rhombohedral LAO (R3̄c)
functional: DFT (PBEsol)
remark: without LO-TO splitting
highest phonon wavenumber at q = 0 (without LO–TO splitting): 755 cm^-1

Na₄I₃Cl (Pm3̄m)
functional: DFT (PBE)
directionally averaged hole effective mass (harmonic mean): 0.875 m₀
arithmetic mean of the Voigt and Reuss shear moduli: 9.36 GPa
E_Hill: 23.71 GPa
highest Gamma-point phonon wavenumber of the calculated cell: 151.8 cm^-1
Voigt-Reuss-Hill Poisson ratio ν_VRH: 0.267
longitudinal wave velocity of the polycrystalline aggregate: 2.996 km/s

AlGaO₃ (R3m), -0.5% (0001) biaxial strain
functional: PBE+D3(BJ)
transverse sound velocity v_t of the polycrystalline aggregate: 3.217 km/s
Θ_D (elastic): 490.3 K

B2 GaIr
functional: DFT (PBEsol)
arithmetic mean of the Voigt and Reuss shear moduli: 49.04 GPa
E_Hill: 137.9 GPa
C11: 281.3 GPa
C12: 227.5 GPa
C44: 73.20 GPa
Voigt-Reuss-Hill Poisson ratio ν_VRH: 0.406

PtRu₂W (Fm3̄m)
functional: PET-MAD-S 1.6 (machine-learned potential)
lowest zone-center optical phonon frequency (negative if imaginary): 61.99 cm^-1

molybdenum, +1.6% (001) biaxial strain
functional: PET-OMat-S (machine-learned potential)
volume: 16.1 Å3/atom
lab value: unstrained Mo (Im-3m): volume 15.59 Å³/atom (diffraction)

NaTlSe2 (R-3m)
functional: MACE-MPA-0+D3(BJ) (machine-learned potential)
arithmetic mean of the Voigt and Reuss shear moduli: 16.36 GPa
E_Hill: 43.08 GPa
C11: 63.06 GPa
C12: 36.77 GPa
C13: 25.62 GPa
C33: 54.30 GPa

Be₈SeS₇ (F4̄3m)
functional: DFT (PBEsol)
isotropic average of the lattice thermal conductivity tensor at 300 K: 74.16 W/m-K
average lattice thermal conductivity of the isotopically pure crystal at 300 K: 88.76 W/m-K

fluorite CdF2 (Fm-3m), -3% uniaxial strain along [001]
functional: DFT (PBEsol)
lowest zone-center optical phonon frequency (negative if imaginary): 220.3 cm^-1

Li (Im-3m), -3% biaxial strain in the (001) plane
functional: DFT (r2SCAN)
computed band-gap energy: 0.00 eV
lab value: unstrained Li (bcc, Im-3m): band gap 0 eV (a metal, no gap)

K3OI (Pm-3m), at 2 GPa
functional: DFT (PBEsol)
remark: without LO-TO splitting
highest phonon wavenumber at q = 0 (without LO–TO splitting): 258 cm^-1

rock-salt scandium nitride, P = 3 GPa
functional: PET-OMAD-S (machine-learned potential)
volume: 11.0 Å3/atom
lab value: ScN (Fm-3m) at ambient pressure: volume 11.39 Å³/atom (diffraction)

Au₃Cd (Pm3̄m)
functional: DFT (LDA)
C44: 35.88 GPa
Voigt-Reuss-Hill Poisson ratio ν_VRH: 0.428
longitudinal wave velocity of the polycrystalline aggregate: 3.414 km/s
transverse sound velocity v_t of the polycrystalline aggregate: 1.210 km/s
Θ_D (elastic): 158.8 K

Zn₂TeSe (P4̄m2)
functional: PET-OMAD-S (machine-learned potential)
arithmetic mean of the Voigt and Reuss shear moduli: 25.42 GPa
E_Hill: 66.07 GPa
highest Gamma-point phonon wavenumber of the calculated cell: 196.9 cm^-1
enthalpy of mixing ΔH_mix from the F4̄3m end members ZnSe and ZnTe: 22.33 meV/atom
Voigt-Reuss-Hill Poisson ratio ν_VRH: 0.300
longitudinal wave velocity of the polycrystalline aggregate: 3.994 km/s

rhombohedral aluminium fluoride, -3% (0001) biaxial strain
functional: PET-OMat-S (machine-learned potential)
E(ε) − E(0): 3.992 meV/atom
mean in-plane stress (negative in compression): -1.874 GPa

silicon carbide (P3m1), P = 7.5 GPa
functional: PET-MAD-S 1.6 (machine-learned potential)
isotropic average of the lattice thermal conductivity tensor at 300 K: 505.0 W/m-K
phonon thermal conductivity perpendicular to the c-axis at 300 K: 534.8 W/m-K
phonon thermal conductivity along the c-axis at 300 K: 445.5 W/m-K
average lattice thermal conductivity of the isotopically pure crystal at 300 K: 564.8 W/m-K
lab value: SiC (4H, P63mc) at ambient pressure: thermal conductivity 345 W/(m K) (single crystal, along c, 300 K, semi-insulating); SiC (6H, P63mc) at ambient pressure: thermal conductivity 4.9 W/(cm K) (298 K), thermal conductivity 4.9 W/(cm K) (in the basal plane, 298 K)

InCuAu₂ (P3m1)
functional: PET-OMAD-S (machine-learned potential)
compression modulus: 119 GPa

rutile tin dioxide, +3% (001) biaxial strain, out-of-plane dimension fixed
functional: DFT (PBE)
directionally averaged hole effective mass (harmonic mean): 1.518 m₀

yttrium hexaboride (Pm3̄m)
functional: TPSS
average DOS within approximately ±0.2 eV of the Fermi level: 0.121 states/eV per atom

GeSiC2 (P-4m2)
functional: revPBE+D3(BJ)
electron band mass: 0.29 m₀

WNbCN (P3m1)
functional: MACE-MPA-0 (machine-learned potential)
volume: 10.6 Å3/atom

ZnSr₂N₂ (I4/mmm)
functional: DFT (r2SCAN)
remark: doubtful
directionally averaged hole effective mass (harmonic mean): 0.819 m₀

Cu₂RhPt (I4̄m2)
functional: DFT (PBEsol)
theoretical density: 13.61 g/cc
average nearest-neighbour interatomic distance: 2.637 Å
a: 3.732 Å
lattice parameter c: 7.451 Å
average of the 12 shortest interatomic distances from the Rh site: 2.637 Å

β-beryllium oxide
functional: GW (G₀W₀@PBE)
computed direct band gap: 10.02 eV
lab value: BeO (P63mc): band gap 10.59 eV (ground-state structure, not zinc-blende; at Γ)